{"formula": "SrMgTe2", "sg": "I-42d", "xc": "HSE06", "total magnetic moment per atom [μ_B/atom]": 0.00}
{"formula": "Fe4Ni2Pt", "sg": "Cmmm, no. 65", "xc": "r2SCAN", "formation energy per atom [eV/atom]": -0.16}
{"formula": "Cu2CrVO4", "sg": "P2/m, no. 10", "xc": "r2SCAN", "shear modulus μ [GPa]": 54, "Young modulus [GPa]": 147}
{"formula": "CrGe2O6", "sg": "Fdd2, no. 43", "xc": "r²SCAN+U", "calculated bandgap [eV]": 0.44}
{"formula": "Y3SiN4F", "sg": "P6_3mc, no. 186", "xc": "r2SCAN", "total magnetic moment per atom [μ_B/atom]": 0.00}
{"formula": "K2Fe2VO5(PO4)", "sg": "C2/m, no. 12", "xc": "r²SCAN+U", "energy advantage of parallel spin alignment over the best alternative arrangement [meV per magnetic atom]": -27}
{"formula": "Lu12VMo4ReFe18", "sg": "P-3m1, no. 164", "xc": "a learned potential, on a structure that the potential relaxed and DFT didn't", "equilibrium volume V_0 from ML force field relaxation only (no DFT relaxation) [Å^3/atom]": 16.10, "MLIP formation energy (MLIP-relaxed structure, no DFT relaxation) [eV/atom]": -0.029, "MLP-predicted formation energy with respect to competing phases for a structure relaxed by the MLP only, without DFT [meV/atom]": 77}
{"formula": "wurtzite BP", "xc": "diffusion Monte Carlo on cohesion (with LDA's fixed nodes)", "E_coh (DMC) [eV/atom]": 5.19, "experiment": "BP (F-43m): cohesive energy = 984 kJ/mol (heats of formation)"}
{"formula": "NiFe2V4B7N7Br6Cl8", "sg": "P1, no. 1", "xc": "r²SCAN+rVV10", "remark": "the magnetic order is undecided", "maximum local magnetic moment [μ_B]": 3.56, "magnetic polarization J [T]": 0.00}
{"formula": "Tl2Sn2TaO5", "sg": "Cmmm", "xc": "r2SCAN", "crystallographic density D_x [g cm⁻³]": 7.17, "signed distance to the hull of all other phases (positive above) [meV/atom]": 234, "cohesive energy (E_coh) [eV/atom]": 4.85, "DOS(E_F) [per eV per atom]": 0.20}
{"formula": "BaAu2S2", "sg": "I4_1/amd, no. 141", "case": "(103)-oriented surface", "xc": "r2SCAN", "surface energy [J/m^2]": 0.44}
{"formula": "ScRhCu2", "sg": "P3, no. 143", "xc": "r2SCAN", "formation energy per atom [eV/atom]": -0.50}
{"formula": "VPO5", "sg": "Pmmn, no. 59", "case": "without spin polarization", "xc": "r2SCAN", "formation energy per atom [eV/atom]": -2.25, "experiment": "VPO5 (phase not stated): formation enthalpy = -2.4556 eV/atom (298 K)"}
{"formula": "cubic antiperovskite Rb3AuO", "xc": "r2SCAN", "formation energy per atom [eV/atom]": -0.75}
{"formula": "MgSnSe", "sg": "P-3m1, no. 164", "xc": "r²SCAN+rVV10", "crystallographic density D_x [g cm⁻³]": 4.40, "signed distance to the hull of all other phases (positive above) [meV/atom]": 68, "cohesive energy (E_coh) [eV/atom]": 3.58, "DOS(E_F) [per eV per atom]": 0.09}
{"formula": "Nb6Mn6ZnGaSi4", "sg": "P3, no. 143", "case": "(11-21)-oriented surface", "xc": "r2SCAN", "surface energy [J/m^2]": 2.37}
{"formula": "CaC2", "sg": "P2, no. 3", "xc": "r2SCAN", "mean atomic volume [Å^3/atom]": 16.2, "experiment": "CaC2 (P-1): volume = 16.32 Å³/atom (diffraction)"}
{"formula": "Mg3Ti3O8", "sg": "C2/c, no. 15", "xc": "r²SCAN+U", "shear modulus μ [GPa]": 73, "Young modulus [GPa]": 190}
{"formula": "AuIn2Bi", "sg": "P-3m1, no. 164", "xc": "r²SCAN+rVV10", "crystallographic density D_x [g cm⁻³]": 10.06, "signed distance to the hull of all other phases (positive above) [meV/atom]": 70, "cohesive energy (E_coh) [eV/atom]": 3.06, "DOS(E_F) [per eV per atom]": 0.36}
{"formula": "Ni2FeNbO6", "sg": "R3, no. 146", "xc": "r²SCAN+U", "shear modulus μ [GPa]": 77, "Young modulus [GPa]": 203}
{"formula": "Li6Ni2CuN3", "sg": "P-3m1", "case": "(10-10) surface", "xc": "r2SCAN", "ionization energy [eV]": 2.40}
{"formula": "CuGa3O5", "sg": "P6_3mc, no. 186", "xc": "r2SCAN", "crystallographic density D_x [g cm⁻³]": 6.03, "signed distance to the hull of all other phases (positive above) [meV/atom]": 211, "cohesive energy (E_coh) [eV/atom]": 4.58, "DOS(E_F) [per eV per atom]": 0.05}
{"formula": "SrRh5As2", "sg": "Immm, no. 71", "xc": "PBEsol+DMFT at 600 K with a fixed double counting", "magnetic-ion contribution to the states at the poorer edge of the DMFT gap (0 if there is no gap or a wide band sets it) [%]": 0.00}
{"formula": "Cu2Mg4V2O11", "sg": "C2/m, no. 12", "xc": "HSE06", "formation energy per atom [eV/atom]": -2.12}
{"formula": "TiSnO2", "sg": "Cmc2_1, no. 36", "xc": "r²SCAN+U+rVV10", "formation energy per atom [eV/atom]": -2.42}
{"formula": "La2NiSnS6", "sg": "P2_1/c, no. 14", "xc": "r²SCAN+rVV10", "total magnetic moment per atom [μ_B/atom]": 0.00}
{"formula": "Mn4PdPt3", "sg": "I4/mmm, no. 139", "xc": "BEEF-vdW", "mean atomic volume [Å^3/atom]": 15.1}
{"formula": "CrRu2Rh2", "sg": "R-3m", "case": "double counting: fixed, bands: pbesol, kelvin: 600", "xc": "PBEsol+DMFT at 600 K with a fixed double counting, paramagnetic", "DMFT spectral gap in the paramagnetic state [eV]": 0.0, "DMFT mass enhancement": 1.89, "Sommerfeld constant per formula unit calculated within DMFT [mJ/(mol K²)]": 25.5, "local magnetic moment at long times in dynamical mean-field theory [μ_B]": 1.71, "DMFT instantaneous local magnetic moment [μ_B]": 2.73}
{"formula": "MoSn3As6", "sg": "P2_1, no. 4", "xc": "r²SCAN+rVV10", "formation energy per atom [eV/atom]": -0.08}
{"formula": "Bi4O5S", "sg": "Pca2_1, no. 29", "xc": "r²SCAN+rVV10", "formation energy per atom [eV/atom]": -1.21}
{"formula": "LiNbO3-type ZnSnO3", "sg": "R3c, no. 161", "xc": "r2SCAN", "crystallographic density D_x [g cm⁻³]": 6.86, "signed distance to the hull of all other phases (positive above) [meV/atom]": 32, "cohesive energy (E_coh) [eV/atom]": 4.39}
{"formula": "Ca2OSe", "sg": "C2/m, no. 12", "xc": "r2SCAN", "formation energy per atom [eV/atom]": -2.61}